DFT results

Bi₃O₄Br in P4/mmm
functional: vdW-DF3-opt2
remark: without LO-TO splitting
top optical phonon: 483 cm-1

HfV₂SnS₈ in P2/m
functional: rVV10
remark: without LO-TO splitting
top optical phonon: 331 cm-1

TaVCo in P4/nbm
functional: GGA-PBEsol
remark: without LO-TO splitting
top optical phonon: 374 cm-1

Zr5Ni3 in P4/mmm
functional: EAM (force field)
remark: without LO-TO splitting
top optical phonon: 222 cm-1

NaTiSe₄ in P2₁/c, +3% (010) biaxial strain
functional: GGA-PBEsol
remark: without LO-TO splitting
top optical phonon: 328 cm-1

ordered GaP₀.₅As₀.₅ in Cm, +1% (010) biaxial strain
functional: GGA-PBEsol
remark: without LO-TO splitting
top optical phonon: 354 cm-1

Nb₂RuCu₃ in P6₃/mmc
functional: PET-OMat-S (machine-learned potential)
remark: without LO-TO splitting
top optical phonon: 348 cm-1

C₆H₈N₂O₂ in P2₁/c, under an applied pressure of 8 GPa
functional: r²SCAN+D3(BJ)
remark: without LO-TO splitting
top optical phonon: 3248 cm-1

Pt₆Cu₃AlIn₂ in C2/m
functional: GGA-PBEsol
remark: without LO-TO splitting
top optical phonon: 297 cm-1

Co₃AgCu₃ in Imm2
functional: EAM (force field)
remark: without LO-TO splitting
top optical phonon: 287 cm-1

Mg₂AgAu₃Cd₁₀ in Cm
functional: PET-MAD-S 1.6 (machine-learned potential)
remark: without LO-TO splitting
top optical phonon: 247 cm-1

Ga₄BN₂As₃ in R3m
functional: PET-OMAD-S (machine-learned potential)
remark: without LO-TO splitting
top optical phonon: 706 cm-1

Cs2Ge2Se5 in P21/c
functional: GGA-PBEsol
remark: without LO-TO splitting
top optical phonon: 322 cm-1

TaNbNi in Fmmm
functional: HSE
remark: without LO-TO splitting
top optical phonon: 344 cm-1

Lu₃Ga₂Al₂N₇ in R3m
functional: PET-OMat-S (machine-learned potential)
remark: without LO-TO splitting
top optical phonon: 667 cm-1

C₁₆H₂₂Br₆F₂As₂Sn in P-1
functional: HSE06+D3(BJ)
remark: without LO-TO splitting
top optical phonon: 3236 cm-1

Mn₂Pt₃Ni₂ in Cm
functional: MACE-MPA-0 (machine-learned potential)
remark: without LO-TO splitting
top optical phonon: 226 cm-1

MgBeCd₄Se₆ in P3m1
functional: SevenNet-0 (machine-learned potential)
remark: without LO-TO splitting
top optical phonon: 479 cm-1

C5H4Br2OS2 in C2/c, at 1 GPa
functional: r²SCAN+D3(BJ)
remark: without LO-TO splitting
top optical phonon: 3206 cm-1

Co₃Au₇ in C2/m
functional: MACE-MPA-0 (machine-learned potential)
remark: without LO-TO splitting
top optical phonon: 172 cm-1

InRu2P in Cmcm
functional: MACE-MPA-0 (machine-learned potential)
remark: doubtful: it relaxed to a cell whose proportions differ from the given one's by over 8%; without LO-TO splitting
top optical phonon: 422 cm-1

W₂RuPt₂Si₄ in P3m1
functional: GGA-PBEsol
remark: without LO-TO splitting
top optical phonon: 354 cm-1

LuWF₆ in Fm-3m
functional: GGA-PBEsol
remark: without LO-TO splitting
top optical phonon: 631 cm-1

CaInBr3 in R3m
functional: GGA-PBEsol
remark: without LO-TO splitting
top optical phonon: 206 cm-1

V₅Ru₄Ni in P4/mmm
functional: PET-OMat-S (machine-learned potential)
remark: without LO-TO splitting
top optical phonon: 257 cm-1

cubic Laves phase ScCo₂
functional: MACE-MPA-0 (machine-learned potential)
remark: without LO-TO splitting
top optical phonon: 299 cm-1

Co4Ag3 in R-3m
functional: SevenNet-l3i5 (machine-learned potential)
remark: without LO-TO splitting
top optical phonon: 313 cm-1

layered LiCrO2 in R-3m
functional: GGA-PBEsol
remark: not the ground state; without LO-TO splitting
top optical phonon: 566 cm-1
experimental value: highest zone-centre phonon 589 cm⁻¹ (powder, Raman scattering at ambient conditions)

La₃O in P6₃22
functional: r²SCAN
remark: without LO-TO splitting
top optical phonon: 256 cm-1

Nb₂Ti₃Cu₄ in P-3m1
functional: GGA-PBEsol
remark: without LO-TO splitting
top optical phonon: 246 cm-1

CsHg2GaTe4 in I222
functional: PET-OMat-S (machine-learned potential)
remark: without LO-TO splitting
top optical phonon: 195 cm-1

LuZr₈ in P6/mmm
functional: MACE-MPA-0 (machine-learned potential)
remark: without LO-TO splitting
top optical phonon: 141 cm-1